Computed values

orthorhombic SrCaMgP2 (space group Cmc2_1, No. 36) | r2SCAN+rVV10 | formation energy from the elements -1.3 eV atom⁻¹
orthorhombic SrSc2Te4 (space group Pnma, No. 62) | HSE06 hybrid DFT | theoretical band gap 1.1 eV
body-centered cubic Ta | r2SCAN meta-GGA | bulk modulus B0 203 GPa [experiment: bulk modulus = 200 GPa (300 K)]
Ni4Si (space group I4/m) | anisotropic Eliashberg theory in r2SCAN | Tc (anisotropic Eliashberg, r2SCAN, any SOC correction included) 0.0 K
Mn3Co3Ga2 (space group P-4m2) | r2SCAN meta-GGA | theoretical density 8.24 g/cm³ | E_compound − E_competing phases 3 meV per atom | energy of cohesion 3.93 eV atom⁻¹ | density of states at the Fermi level 0.28 per eV per atom
monoclinic CdSn3Ta2O9 (space group Cm, No. 8) | HSE06, on the structure from r2SCAN, of the electrons alone, at long wavelengths | Δn (HSE06) 0.102 | index of refraction calculated with HSE06 2.179
cubic Ca3ZnO (space group Pm-3m, No. 221) | r2SCAN+rVV10, with independent particles | film extinction coefficient at 193 nm 1.37 | refractive index n of the film at 193 nm 1.04
CaLa2Te4 (space group I-42d), (213) surface | r2SCAN+rVV10 | surface energy γ 0.7 J m⁻²
half-Heusler ZrCoSb | Boltzmann equation in r2SCAN | wave-like tunneling fraction of the lattice thermal conductivity at 300 K from the Boltzmann transport equation with r2SCAN 0.47 % | lattice thermal conductivity anisotropy ratio κ_max/κ_min at 300 K (BTE, r2SCAN) 1.00 | lattice thermal conductivity along the least conductive direction at 300 K (BTE, r2SCAN) 25.85 W/m-K | average phonon broadening relative to mode frequency at 300 K from the BTE with the r2SCAN functional 0.44 % | average lattice thermal conductivity at 300 K from the Boltzmann transport equation with r2SCAN 25.85 W/m-K [experiment: thermal conductivity = 19 W/(m K) (polycrystal, 295 K)]
monoclinic B2F4 (space group P2_1/c, No. 14), (011)-oriented surface | r2SCAN+rVV10 | ionization potential 8.8 eV
MgBe2Se3 (space group Cc) | HSE06 hybrid DFT | lattice thermal conductivity along the most conductive direction at 300 K from the Boltzmann transport equation with HSE06 20.38 W/m-K
rhombohedral ordered Bi2Te1.5S1.5 (space group R3m, No. 160), temperature: 600, bands: hse06, carriers: holes, doping: 19 | AMSET without the carriers' screening of phonons (r2SCAN's bands fitted to HSE06's, without spin-orbit coupling) | AMSET thermopower at 600 K for 10¹⁹ cm⁻³ hole doping 253 μV K⁻¹ | maximum p-type power factor at 600 K from AMSET 3.2 μW/(cm K²) | p-type PF_max (AMSET, best axis, 600 K) 4.6 μW/(cm K²) | AMSET p-type PF_best/PF_worst at 600 K and the optimal doping for the best axis 10.4 | figure of merit zT at 600 K and optimal hole doping, using an assumed value of κl 0.17
dolomite-type BaTi(BO3)2 | r2SCAN with independent particles and HSE06's gap, at long wavelengths | IPA birefringence Δn(0) in the static limit 0.113 | independent-particle refractive index in the long-wavelength limit 1.88
Y2Se3 (space group Fddd) | perturbation theory (r2SCAN) | high-frequency dielectric constant used as input to AMSET 6.3
monoclinic AgGa(SeO4)2 (space group C2/m, No. 12) | HSE06 hybrid DFT | static εr 10
Pd3Te (space group I-4), (110) surface | r2SCAN+rVV10 | surface energy γ 0.9 J m⁻²